Fe3Ni3Cd2C2 (space group P4mm) by r2SCAN → net magnetic moment μ 0.74 μ_B/atom
MoAg (space group Pmma) by EAM (force field) → volume 17.4 Å³ per atom
MnFeCo6 (space group Fm-3m), at the lattice parameters of MnFePd6 by PW91 → calculated bandgap energy 0.00 eV
GaAlO3 (space group R-3) by PBEsol → calculated bandgap energy 4.03 eV [lab value: GaAlO3 (alloy, R-3c): band gap 6.45 eV (film, XPS energy-loss onset)]
Sc5C3N (space group P63mc) by PET-OMat-S (machine-learned potential) → bulk modulus B_0 118 GPa
CoPt2Ni (space group Cmmm) by PET-OMat-S (machine-learned potential) → lowest Γ-point phonon frequency excluding acoustic modes (imaginary reported as negative) 43.00 cm⁻¹
Ti2NbCo8Cu (space group Pmm2) by MACE-MPA-0 (machine-learned potential) → bulk modulus B_0 200 GPa
HfWV2O8 (space group Cmmm), spins antiparallel between neighbouring (001) planes by PBE → volume 11.2 Å³ per atom
InGaAlAs3 (space group Imm2) by LDA → hole effective mass (harmonic mean over directions) 0.088 m₀
ordered Hf0.25Zr0.75O2 (space group Pmm2) by PET-OMat-S (machine-learned potential) → volume 11.5 Å³ per atom
Pt4Zn3Ga3 (space group P2/m), +2.4% biaxial strain parallel to (001), zero out-of-plane strain by PET-OMAD-S (machine-learned potential) → energy relative to the unstrained structure 17.59 meV/atom, mean biaxial stress (tension positive) 6.871 GPa
CoNiSnSi (space group P4mm) by PET-OMat-S (machine-learned potential) → volume 14.1 Å³ per atom
α-silver orthovanadate, (001) biaxial strain, ε = -2.25% by LDA → hole effective mass (harmonic mean over directions) 1.179 m₀
Li2ScYS4 (space group C2/m) by r2SCAN → hole effective mass (harmonic mean over directions) 0.829 m₀
MgMnZn8O10 (space group P3m1) by PBE+U → formation enthalpy -1.92 eV per atom
ordered Ge0.75Si0.25O2 (space group C2/m), uniaxial [100] strain of -2.4% by rigid-ion Morse (force field) → energy relative to the unstrained structure 5.823 meV/atom, uniaxial stress σ (positive in tension) -8.520 GPa